Calculated properties

TeSe5 (P1)
functional: PBE0@PBE
remark: doubtful: the k-points may have missed a band edge, or a crossing of bands
calculated width of the largest electronic gap close to EF: 2.069 eV
calculated E_gap (HOMO-LUMO): 2.069 eV

HfSnSe₄ (P3̄m1), neutral v_Hf, 24-atom cell
functional: PBE+D3(BJ)
mean radial shift ⟨Δr⟩ of the defect's first neighbours (negative if inward): -0.059 Å
largest displacement of a host atom: 0.090 Å

CdSe, (101̄0)-cut slab, about 15 Å thick
functional: PBE0@PBE
calculated smallest valence-to-conduction band gap at the same k-point: 2.475 eV

4H-Ge, (0001) slab, 6.7 Å film, hydrogen-capped
functional: LAK
E_vac − E_VBM: 4.81 eV

β-Si₃N₄
functional: HSEsol
calculated smallest valence-to-conduction band gap at the same k-point: 5.866 eV
experimental value: Si3N4 (Fd-3m): band gap 5.05 eV

CdIn2Se4 (P-42m), S substituting for Se, 1 in 16
functional: HSE06@PBE
calculated width of the largest electronic gap close to EF: 1.664 eV
calculated E_gap (HOMO-LUMO): 1.664 eV
experimental value: undoped CdIn2Se4 (α, P-42m): band gap 1.55 eV (indirect, photoconductivity)

NaCl-type BaTe
functional: optB88-vdW
cell volume per atom: 43.4 Å3/atom
experimental value: volume 42.62 Å³/atom (diffraction)

Mg₂SnS₃ (P3̄m1), (101̄0) slab, 13.1 Å film
functional: HSE06@PBE
E_vac − E_VBM: 4.64 eV

PbSiGe₂ (P3m1), (112̄0) slab, 8.5 Å film
functional: DFT (PBE)
vacuum work function: 4.15 eV

Ti2HfCN2 (I4/mmm), V substituting for Ti, 1 in 10
functional: DFT (PBE)
lattice parameter a: 3.131 Å
c-axis lattice parameter: 13.02 Å
average distance from the impurity site to the 6 nearest atoms: 2.193 Å
relative change in volume per atom: -0.298 %

LiCu3 (I4/mmm)
functional: DFT (PBE)
lattice parameter a: 3.638 Å
c-axis lattice parameter: 7.323 Å

ZrCuSiP (P4/nmm), (100) surface, 7.1 Å film
functional: DFT (PBEsol)
vacuum work function: 4.74 eV

2H-AlP, (101̄0) slab, 16.7 Å film
functional: HSE06@PBE
electron affinity: 3.59 eV

Cd₃AlGaSnO₈ (Cm)
functional: MACE-MPA-0 (machine-learned potential)
Hill-averaged shear modulus GH: 37.85 GPa
VRH Young's modulus: 103.9 GPa
maximum zone-centre vibrational frequency of the computational cell: 616.3 cm^-1
mixing energy relative to Cd₃Ga₂SnO₈ and Cd₃Al₂SnO₈ in the Cm structure: 2.759 meV per atom
Poisson's ratio (Voigt–Reuss–Hill average): 0.372
polycrystalline longitudinal sound velocity: 5.477 km s⁻¹

Ti₂CSi (Pmm2), neutral v_Si, under +0.8% of biaxial strain in the (001) plane (on the ordered crystal's own axes), 32-atom cell
functional: DFT (PBE)
electronic density of states near the Fermi level (within about 0.4 eV): 0.693 states/eV per atom

TlGaSeTe (P3m1), two-dimensional crystal, 2 layers
functional: PBE+D3(BJ)
effective mass of electrons: 0.11 m_e

CdS (P63mc)
functional: DFT (PBE)
E_form: -0.66 eV/atom
experimental value: CdS (α (hexagonal), P63mc): formation enthalpy -162 kJ/mol, or -0.84 eV/atom (298 K)

HfZrS₃Se, P_S (site 1 of 3) in a sheet, 8.33% P
functional: DFT-LDA
remark: doubtful: the k-mesh, or the interpolation on it, may be too coarse
vacuum work function: 6.31 eV

WC-type MoP, under -0.8% of biaxial strain in the (0001) plane
functional: DFT (PBEsol)
electronic density of states near the Fermi level (within about 0.4 eV): 0.395 states/eV per atom

Ti₂CrCN₂ (P3̄m1), S_C, 1 in 4
functional: PET-OMat-S (machine-learned potential)
ΔE_sub: 0.79 eV

AuCuSn₂, (101̄0)-cut slab, about 7 Å thick, with Sb for the outermost Sn
functional: DFT (PBEsol)
average nearest-neighbour interatomic distance: 2.615 Å
distance between the outermost atomic planes: 5.953 Å
dNN between a substituted site and the rest of the film: 2.687 Å

Ga₄AlAs₅ (Cm), (010) slab, 4.1 Å film
functional: HSE06@PBE
electron affinity: 3.41 eV

rutile GeO₂, F_O, under -1.6% of biaxial strain in the (001) plane, 25% F
functional: DFT (PBE)
calculated width of the largest electronic gap close to EF: 0.203 eV
calculated E_gap (HOMO-LUMO): 0.000 eV
experimental value: undoped GeO2 (rutile, P42/mnm): band gap 4.68 eV (10 K, optical absorption)

LiAg₂In₂ (R3̄m)
functional: r2SCAN meta-GGA
E_form: -0.15 eV/atom